DFT results

Task: estimate the r2SCAN result for Ni1 Pt1 Ru1 V1 [Pmmm].
Answer: a-axis lattice constant 3.561 Å, lattice parameter b 3.719 Å and unit-cell edge length c 3.917 Å

Q: What does r2SCAN give for Ir1 Li2 Si3 [P6_3/mmc]?
A: The a-axis lattice constant is 4.983 Å, the unit-cell edge length c is 7.869 Å, the volumetric mass density is 5.697 g/cm^3, the average distance from each atom to its closest neighbor is 2.557 Å and the min. internuclear distance is 2.425 Å.
In experiments on it, a = 5.018, c = 7.84 Å (293 K, synchrotron powder X-ray diffraction).

Task: estimate the HSE06 result for the Mg5 S1 Se4(010) surface [Immm] (5.4 Å film).
Answer: calculated direct gap Eg,dir 3.348 eV

Q: What does optPBE-vdW give for the (010) surface of CoGa2 [Fddd] (4.3 Å film)?
A: The electron work function is 4.62 eV.

Q: What does MGGAC give for Zn_In in Ga5 In1 S6 [P3m1] (1 in 4) (remark: doubtful)?
A: The net magnetic moment of the simulation cell (spin only) is 1 μB.

Task: estimate the HSE06 result for the Cs2 F6 Pb1(11-20) surface [P-3m1] (6.4 Å film).
Answer: E_vac − E_VBM 9.14 eV

Q: What does HSE06 give for a neutral Cu vacancy (next to 10 Au and 2 Cu) in Au13Cu3 [Amm2] (32-atom cell, Cu-rich) (remark: doubtful: it includes the strain energy of another functional's geometry)?
A: The E_form is 0.68 eV.

Q: What does r2SCAN give for Ag2CuAl2 [R-3m]?
A: The mean density of states in a window of roughly ±0.2 eV centred on EF is 0.279 states/eV per atom.

Q: What does PBEsol give for Cr4 Nb5 Ta7 [P-43m]?
A: The atomic volume is 15.9 A^3/atom.

Q: What does PBEsol+DMFT give for the (110) surface of MgCo3Al2 [P4/mmm] (8.1 Å film)?
A: The largest screened d-shell local moment in the paramagnetic phase is 0.678 μB, the maximum instantaneous local moment of a d shell is 1.415 μB and the effective mass enhancement is 1.957.

Task: estimate the HSEsol result for the rhombohedral perovskite LaNiO3(11-20) surface (10.8 Å film).
Answer: calculated band gap Eg 0.00 eV
Experiment gives bulk LaNiO3 (R-3c) a band gap of 0 eV (a metal, no gap).

Task: estimate the HSE06 result for neutral Si_Au in Au1 C2 Si1 V4 [P-6m2] (32-atom cell).
Answer: mean density of states in a window of roughly ±0.4 eV centred on EF 0.507 states/eV per atom

Task: estimate the r2SCAN result for the Ag3 Ba1 In1(100) surface [I4mm] (5.0 Å film).
Answer: surface formation energy 0.65 J m-2

Q: What does r2SCAN give for the Co3 Ta1 Ti2(101) surface [P4/mmm] (8.2 Å film)?
A: The electron work function is 3.76 eV.

Task: estimate the HSE06 result for Sn_Si in X1-lutetium oxyorthosilicate (1 in 4).
Answer: calculated largest energy gap near the Fermi level 4.966 eV and calculated highest occupied to lowest unoccupied eigenvalue gap 4.966 eV
Experimentally, undoped Lu2SiO5 (C2/c) has an optical gap of 6.6 eV (8 K).

Q: What does r2SCAN+D3(BJ) give for Pb_Nb in 1T-niobium ditelluride (25% Pb)?
A: The mean density of states in a window of roughly ±0.4 eV centred on EF is 0.470 states/eV per atom.

Q: What does HSE06 give for Ga2 Hf1 Ir4 Ti1 [Cmmm]?
A: The calculated band gap Eg is 0.00 eV.

Q: What does LDA give for the stannite Cu2HgGeTe4(100) surface (15.3 Å film) (remark: doubtful: it includes the strain energy of another functional's geometry)?
A: The surface formation energy is 0.65 J m-2.

Task: estimate the SevenNet-0 (machine-learned potential) result for neutral Va_Pt in Pd4 Pt1 Se8 [R-3m] (52-atom cell, from the pure elements).
Answer: E_form -0.78 eV

Task: estimate the AM05 result for the Co1 Cu4 Ni1(11-20) surface [P3m1] (6.2 Å film).
Answer: electron work function 4.14 eV

Task: estimate the r2SCAN result for the Co2 Sc1 Ti1(110) surface [Fm-3m] (6.4 Å film) (remark: doubtful).
Answer: total magnetic moment per atom 0.11 μ_B/atom

Q: What does r2SCAN+SOC give for the C4 Ta1 Zr4(100) surface [I4/m] (14.5 Å film)?
A: The electron work function is 3.22 eV.

Q: What does HSE06 give for the Gd1 Pd2 Si1(001) surface [Pnma] (8.3 Å film)?
A: The electron work function is 3.54 eV.

Task: estimate the HSE06 result for a (001) film of Sr2NF (about 13 Å thick, with H for the outermost F).
Answer: calculated direct gap Eg,dir 1.945 eV